Computed values

| Compound | Space group | Case | experiment | Method | Calculated band gap [eV] |
|---|---|---|---|---|---|
| AuGaTe2 | P3m1, no. 156 | - | - | PBE+D3(BJ) | 0.00 |
| ordered W0.5Mo0.5O3 | Pmc21, no. 26 | freestanding sheet, 1L nanosheet | - | DFT-LDA | 1.14 |
| alpha-PbO2-type TiO2 | - | (0 0 1)-oriented surface, film thickness 9.9 Å | TiO2 (Pbcn): band gap = 3.18 eV (powder, nanostructure, valence-loss EELS and UV-VIS diffuse reflectance) | SCAN | 2.90 |
| Li2AgSn | Fm-3m, no. 225 | (1 1 0)-oriented surface, film thickness 8.9 Å | - | GGA-PBE | 0.00 |